Task: estimate the PBEsol result for the (10-10) hexagonal InGaO<sub>3</sub> surface (11.5 Å film).
Answer: calculated energy gap 1.04 eV
Experiment gives bulk InGaO3 (β-Ga2O3 type, C2/m) a band gap of 3.3 eV (approximate).

Task: estimate the PBE result for monoclinic palladium tin lead germanide Pd<sub>8</sub>Sn<sub>3</sub>PbGe<sub>4</sub> in Cm.
Answer: volume 18.8 Å3/atom

Task: estimate the rev-vdW-DF2 result for TaW2C3 in Pm.
Answer: volume 10.8 Å3/atom

Q: What does PBEsol give for a neutral vacancy on the silicon sublattice in hexagonal Cu1 Ga2 N4 Si1 in P-6m2 (32-atom cell)?
A: The average outward breathing displacement of the defect's nearest neighbours is 0.377 Å and the greatest distance moved by any host atom is 0.762 Å.

Task: estimate the PET-OMAD-S+D3(BJ) (machine-learned potential) result for a neutral vacancy on the aluminum sublattice (site 2 of 2) in monoclinic gallium aluminum arsenide Ga<sub>2</sub>AlAs<sub>3</sub> in Pm (24-atom cell, from the pure elements).
Answer: E<sub>form</sub> 3.42 eV

Q: What does PBE give for a (100) slab of tetragonal LaCuOS (lanthanum copper oxysulfide) in P4/nmm (8.0 Å film)?
A: The surface energy σ is 0.67 J m⁻².

Q: What does PBE+D3(BJ) give for a neutral aluminum-on-phosphorus antisite (site 2 of 2) in rhombohedral ordered AlP<sub>0.5</sub>Sb<sub>0.375</sub>As<sub>0.125</sub> in R3m (32-atom cell) (remark: doubtful: the moment doesn't fit the electron count, so bands are partly filled on this k-mesh)?
A: The net magnetic moment of the simulation cell (spin only) is 1.556 μB and the largest local magnetic moment (spin contribution) is 0.525 μB.

Task: estimate the PBEsol result for trigonal S1 Se2 Zn3 in P3m1.
Answer: cell parameter a 3.916 Å and c-axis lattice parameter 9.603 Å

Q: What does SevenNet-0 (machine-learned potential) give for GaSc2AlO6 in R3?
A: The Hill shear modulus is 79.75 GPa, the modulus of elasticity (Hill average) is 208.1 GPa, the C<sub>11</sub> is 321.4 GPa, the C<sub>12</sub> is 156.7 GPa, the C<sub>13</sub> is 106.7 GPa and the C<sub>33</sub> is 246.2 GPa.

Task: estimate the PBE result for cubic barium stannate.
Answer: calculated maximum gap around the Fermi energy 0.719 eV and calculated E<sub>LUMO</sub> − E<sub>HOMO</sub> 0.719 eV
When it is measured, the band gap is 3.17 eV (cubic perovskite, single crystal, 5 K, optical absorption).

Q: What does LDA give for monoclinic intermetallic Co<sub>5</sub>Ni in P2/m?
A: The DOS within ~0.2 eV of E<sub>F</sub> is 1.146 states/eV per atom, the spin polarization near E<sub>F</sub> is -65.82 % and the largest local magnetic moment (spin contribution) is 1.616 μB.

Task: estimate the PBE+D3(BJ) result for a lead atom occupying an indium lattice site (site 1 of 2) in trigonal ordered In<sub>0.5</sub>Ga<sub>0.5</sub>Se<sub>0.75</sub>Te<sub>0.25</sub> in P3m1 (1 in 8) (remark: doubtful: the moment doesn't fit the electron count, so bands are partly filled on this k-mesh).
Answer: net magnetic moment of the simulation cell (spin only) 0.556 μB and largest local magnetic moment (spin contribution) 0.085 μB

Task: estimate the GFN1-xTB (tight binding) result for AlGa7P7Sb in Cm.
Answer: E<sub>mix</sub> (ref. Ga<sub>8</sub>P<sub>7</sub>Sb and Al<sub>8</sub>P<sub>7</sub>Sb, both Cm) -19.24 meV/atom

Q: What does PBE+D3(BJ) give for Cd3HgTe4 in P-43m?
A: The calculated energy gap is 0.51 eV.
When Cd0.75Hg0.25Te (alloy, F-43m) is measured, the optical gap is 1.15 eV (film, electrodeposited as x = 0.72, annealed at 300 C with Hg loss, optical absorption).

Task: estimate the PBEsol result for NbW2CN2 in P-6m2.
Answer: cell parameter a 2.896 Å and c-axis lattice parameter 8.510 Å

Task: estimate the r2SCAN+D3(BJ)-ATM result for the (010) monoclinic Al1 As1 N2 O1 surface in Cc (11.6 Å film) (remark: doubtful: it includes the strain energy of another functional's geometry).
Answer: surface energy σ 1.74 J m⁻²